Simulation summary

* chalcopyrite ZnSiAs2 in I-42d, no. 122, temperature: 300: Boltzmann equation in PBEsol PBEsol mean lattice thermal conductivity κ_L at room temperature 19.3 W m-1 K-1 [experiment: thermal conductivity 14 W/(m K) (300 K)]
* AlIn2LiF6 in Fm-3m, no. 225: r2SCAN, of the electrons alone, at long wavelengths real part of the refractive index 1.850, optical birefringence 0.000
* Sn8In in Imma, no. 74: HSE06 computed bandgap 0.62 eV
* Al4Pt2Li in R-3m, no. 166: r²SCAN D_calc 7.85 g/cm3, cohesive energy 4.84 eV per atom, N(E_F) 0.31 per eV per atom